Compound  Space group  measured  Theory  Remark  Result
CuRb$_{2}$F$_{4}$  Cmce, orthorhombic  -  r2SCAN meta-GGA  the magnetic order is undecided  maximum local magnetic moment 0.76 Bohr magnetons; volume magnetization μ$_{0M}$ 0.10 T; E(lowest non-FM order) − E(FM) 0.0 meV per magnetic atom
LiGeBO$_{4}$  I$\bar{4}$, tetragonal  volume = 9.99 Å³/atom (diffraction)  PBEsol, at 300 K with vibrations  -  PBEsol volume at room temperature including vibrational effects 10.19 Å³/atom
BiCuYb  P6$_{3}$/mmc, hexagonal  -  r2SCAN meta-GGA  -  volume 23.8 Å³/atom
Cr$_{2}$Cs$_{2}$HCl$_{5}$  Cc, monoclinic  -  r²SCAN+U+rVV10  -  calculated density 3.50 g/cm³
YNaTeSe  P2$_{1}$/m, monoclinic  -  HSE06 hybrid DFT  -  E$_{f}$ -1.72 eV/atom
RbBaF3  R3c  -  HSE06 hybrid DFT  -  calculated direct band gap 7.57 eV; calculated density 3.89 g/cm³; decomposition energy ΔE$_{d}$ (compound minus competing phases) 55 meV/atom
Fe$_{5}$O$_{3}$Br$_{9}$  Cm, monoclinic  -  r²SCAN+U+rVV10  -  total magnetic moment per atom 0.00 μB per atom
Cs$_{3}$P$_{11}$  R32, rhombohedral  -  r²SCAN+rVV10  -  E$_{f}$ -0.36 eV/atom
Mn$_{3}$Pb$_{2}$Ge$_{2}$O$_{12}$  R$\bar{3}$, rhombohedral  -  HSE06 hybrid DFT  -  calculated direct band gap 0.51 eV
Ni2As  Cmc21  -  r2SCAN meta-GGA  -  volume 12.2 Å³/atom
matlockite-type calcium fluorobromide  -  -  r²SCAN+rVV10  -  shear modulus 23 GPa; Young's modulus (Y) 55 GPa
KNaTiF6  P4/nmm  -  r2SCAN meta-GGA  -  E$_{f}$ -3.50 eV/atom